Calculated properties

[r2SCAN] YbNaSi2O6 (C2/c, #15): mean atomic volume = 12.3 Å^3/atom
[r2SCAN] ThCoTe3 (Cmcm, #63): mean atomic volume = 25.8 Å^3/atom
[r2SCAN] Gd2Cl7 (P1): mean atomic volume = 27.1 Å^3/atom
[r2SCAN] Ni5Mn4Li3Ge4 (P-43m, #215): mean atomic volume = 12.2 Å^3/atom
[r2SCAN+rVV10] PaF5 (P4/nbm, #125): mean atomic volume = 11.8 Å^3/atom
[r2SCAN] LiNa3 (Pm-3n, #223): mean atomic volume = 33.6 Å^3/atom
[r2SCAN+rVV10] MoV2O8 (P1, #1): mean atomic volume = 16.4 Å^3/atom; vs lab value: MoV2O8 (Cmm2): volume = 13.18 Å³/atom (diffraction)
[PBE] trirutile Ta2NiO6: mean atomic volume = 11.6 Å^3/atom; vs lab value: volume = 11.33 Å³/atom (diffraction)
[r2SCAN+rVV10] PtK2Br6 (I4/m, #87): mean atomic volume = 29.5 Å^3/atom; vs lab value: PtK2Br6 (Fm-3m): volume = 30.80 Å³/atom (diffraction)
[r2SCAN] Be12C3N4 (R3, #146): mean atomic volume = 6.8 Å^3/atom
[PBE] CuLuS2 (Pnma, #62): mean atomic volume = 20.0 Å^3/atom; vs lab value: volume = 20.06 Å³/atom (diffraction)
[r2SCAN+rVV10] BiRb4As3 (C222_1, #20): mean atomic volume = 36.6 Å^3/atom
[r2SCAN+rVV10] half-Heusler SnPtTh: mean atomic volume = 25.9 Å^3/atom
[PBE] MnBe2LiN4 (Pmn2_1, #31): mean atomic volume = 9.0 Å^3/atom
[r2SCAN] FeMn2NiO6 (R3, #146): mean atomic volume = 9.6 Å^3/atom
[r2SCAN+rVV10] CaPdBi (Pnma): mean atomic volume = 23.8 Å^3/atom
[PBE] C15 Fe2Np: mean atomic volume = 14.4 Å^3/atom; vs lab value: volume = 15.19 Å³/atom (diffraction)
[HSE06] Ba2CuP2O8 (C2/m, #12): mean atomic volume = 16.1 Å^3/atom
[PBE] IrRhMn2 (P4/mmm, #123): mean atomic volume = 13.3 Å^3/atom
[r2SCAN] Ti2Co2Si (Immm): mean atomic volume = 13.1 Å^3/atom
[r2SCAN] HfCuGe (Pnma): mean atomic volume = 15.7 Å^3/atom
[r2SCAN] K2Ba2W3O12 (P1): mean atomic volume = 20.6 Å^3/atom
[r2SCAN] Ir3ScB (Pm-3m, #221): mean atomic volume = 14.0 Å^3/atom; vs lab value: volume = 12.79 Å³/atom (diffraction)
[PBE] Os2MnSi (Fm-3m): mean atomic volume = 13.1 Å^3/atom
[r2SCAN] AuCsSb (Cmce, #64): mean atomic volume = 39.2 Å^3/atom
[r2SCAN+U] Fe2Mn2O5F3 (Amm2, #38): mean atomic volume = 10.6 Å^3/atom
[r2SCAN] Eu3Ga2O7 (I4/mmm): mean atomic volume = 12.1 Å^3/atom
[r2SCAN+rVV10] Tl2Mg3C4N8 (C2/m, #12): mean atomic volume = 13.4 Å^3/atom
[r2SCAN] MnLi2N2H2 (Ibam, #72): mean atomic volume = 8.6 Å^3/atom
[r2SCAN] Ta4TiAs3P2 (P6_3/mmc, #194): mean atomic volume = 16.7 Å^3/atom
[r2SCANh] CoEu2Si2O7 (P-42_1m, #113): mean atomic volume = 13.7 Å^3/atom
[PBE] Ir6Er2B (Cm, #8): mean atomic volume = 16.2 Å^3/atom